First-principles data

Q: What does rVV10 give for calcite-type nickel(II) carbonate?
A: The spin magnetic moment of Ni is 1.55 Bohr magnetons.
Experimentally, NiCO3 (R-3c) has an ordered moment of 1.9 μB (for Ni, at 4.5 K, by neutron diffraction, on a powder).

Task: estimate the revTPSS result for Heusler GaVNi$_{2}$.
Answer: spin magnetic moment of Ni 0.00 Bohr magnetons and spin magnetic moment of V 0.00 Bohr magnetons

Task: estimate the rVV10 result for nickel thiophosphate in C2/m.
Answer: spin magnetic moment of Ni 1.18 Bohr magnetons
Experiment gives it an ordered moment of 1.05 μB (monoclinic layered honeycomb, for Ni, quoted from earlier experiment).

Q: What does HSEsol give for LaNi12B6 in Cmc21?
A: The spin magnetic moment of Ni is 0.16 Bohr magnetons.